formula; symmetry; case; method; remark; result; measured
Mg6SeTe5; R3; biaxially strained by +1% in the (10-10) plane; HSE06 hybrid DFT; -; atomic volume 32.7 Å3/atom; -
NaInSe2; R3m; -; DFT (PBEsol); -; ΔEf -0.78 eV atom⁻¹; -
GaAl3N3P; Amm2; -1.5% uniaxial strain along [010]; DFT (PBEsol); -; atomic volume 12.7 Å3/atom; -
LaAuS2; P21/m; +2.4% uniaxial strain parallel to [100]; PET-OMat-S (machine-learned potential); doubtful; "strain energy per atom 2.273 meV/atom; uniaxial normal stress (compression negative) 0.958 GPa"; -
Hf2TiMnAl3; P6mm; -; DFT-LDA; doubtful; atomic volume 15.8 Å3/atom; -
Sr3PbS4; Pmmm; -; HSE06 hybrid DFT; -; calculated electronic band gap 2.88 eV; -
Ir2B3; P63/mmc; -; DFT (PBEsol); -; compression modulus 307 GPa; -
NaCrTiS4; Cm; -; DFT-LDA; -; highest spin magnetic moment among all atomic sites 2.553 μB; -
Ga2Al2N3Sb; Cmm2; -; SCAN; doubtful: it includes the strain energy of another functional's geometry; ΔEf -0.32 eV atom⁻¹; -
Ca2La4CoNi3; Cm; biaxially strained by +1% in the (001) plane; r2SCAN meta-GGA; -; "longest Ca–X distance (X = first-shell neighbor) 3.434 Å; out-of-plane strain normal to (001) -1.171 %"; -
Ru2RhNiAl4; Pmm2; uniaxial [100] strain of -3%, laterally clamped; r2SCAN meta-GGA; -; "nearest-neighbor distance averaged over all atoms 2.499 Å; smallest first-neighbour distance of rhodium 2.484 Å; longest Rh–X distance (X = first-shell neighbor) 2.970 Å"; -
GeIn2Te4; R3m; -; rVV10; without LO-TO splitting; ω_max(Γ) 175 cm⁻¹; -
Co2Ni2GaHg3; Fmmm; -; MACE-MPA-0 (machine-learned potential); -; atomic volume 15.0 Å3/atom; -
RuTi3CN; Amm2; at the lattice parameters of HfTi3CN; r2SCAN meta-GGA; -; "nearest-neighbor distance averaged over all atoms 2.061 Å; average distance from the Ru site to its 3 nearest neighbors 2.285 Å"; -
YZrGe; P4/nmm; -; optB88-vdW; -; DOS within ~0.2 eV of EF 0.856 states/eV per atom; -
FrCuO2; Cmcm; -; M06-SX; -; calculated electronic band gap 3.66 eV; -
Ga3AlBSb5; Imm2; -; r2SCAN meta-GGA; -; atomic volume 26.7 Å3/atom; -
TaNi5; F-43m; +2.4% uniaxial strain along [111]; EAM (force field); -; atomic volume 12.0 Å3/atom; -
CoNi2Si3P6; C2; -; vdW-DF2; -; "DOS within ~0.4 eV of EF 0.526 states/eV per atom; formation energy referenced to the P-4m2 phases of NiSiP2 and CoSiP2 0.886 meV/atom"; -
Co2Al2PbSi; Imma; -; DFT (PBEsol); -; compression modulus 116 GPa; -
PbInN; P4/nmm; -; TM; -; DOS within ~0.2 eV of EF 0.360 states/eV per atom; -
Cs4I3F; Pm-3m; -; DFT (PBEsol); doubtful; orientationally averaged effective hole mass (harmonic average) 7.657 m_0; -
Mo4C2SiGe; P-6m2; -; PET-OMat-S (machine-learned potential); -; "stiffness matrix element C44 126.9 GPa; Poisson's ratio (Hill) 0.329; speed of sound (longitudinal, polycrystalline) 6.358 km/s; speed of sound (shear waves, polycrystal) 3.211 km/s; elastic-constant Debye temperature TD 454.6 K"; -
β-tellurium trioxide; -; biaxially strained by +1.6% in the (10-10) plane; DFT (PBEsol); -; atomic volume 12.0 Å3/atom; unstrained TeO3 (R-3c): volume = 11.35 Å³/atom (diffraction)